Computed values

With PET-OMat-S+D3(BJ) (machine-learned potential), we obtain for C<sub>4</sub>H<sub>8</sub>CuN<sub>2</sub>O<sub>4</sub> in P2<sub>1</sub>/c, #14 a volume per atom of 8.3 A^3/atom. Experiment gives it a volume of 8.43 Å³/atom (298 K, diffraction).

With rev-vdW-DF2, we obtain for diphosphorus triselenide in P-3m1, #164 a volume per atom of 21.3 A^3/atom.